DFT results

Y3Pt (Pnma); r2SCAN; formation enthalpy -0.76 eV atom⁻¹
Mg3Rh3Ge (R-3m); r2SCAN; formation enthalpy -0.57 eV atom⁻¹
W2Mn3Si (P63/mmc); r2SCAN; formation enthalpy -0.14 eV atom⁻¹
Co3Pt2 (Fdd2); r2SCAN; formation enthalpy -0.03 eV atom⁻¹
sodium monouranate (Na2UO4) (Pccn); r2SCAN; formation enthalpy -2.78 eV atom⁻¹ [lab value: formation enthalpy -1880 kJ/mol (at 298 K, by solution calorimetry)]
HfTa2B6 (P6/mmm); r2SCAN; formation enthalpy -0.81 eV atom⁻¹
Ba3FeSbO7 (I4mm); r2SCAN; formation enthalpy -2.44 eV atom⁻¹
CaGeO3 wollastonite (P-1); HSE06; formation enthalpy -2.40 eV atom⁻¹ [lab value: formation enthalpy -1285.3 kJ/mol (triclinic, 298 K)]
CoCu8 (I4/mmm); r2SCAN; formation enthalpy 0.06 eV atom⁻¹
Sr2WO5 (P1); HSE06; formation enthalpy -2.67 eV atom⁻¹
potassium hexachlorotellurate(IV) (K2TeCl6) (P21/c); r²SCAN+rVV10; formation enthalpy -1.52 eV atom⁻¹
AgAlSeS (Pmm2); r²SCAN+rVV10; formation enthalpy -0.76 eV atom⁻¹
Ti6PdGe (Pm-3); r2SCAN; formation enthalpy -0.40 eV atom⁻¹
Ti6Fe5Rh (Cmmm); r2SCAN; formation enthalpy -0.33 eV atom⁻¹
3R-NbSe2 (R3m); rev-vdW-DF2; formation enthalpy -0.87 eV atom⁻¹
Zr2CuGeSi3 (Cmcm); r2SCAN; formation enthalpy -0.59 eV atom⁻¹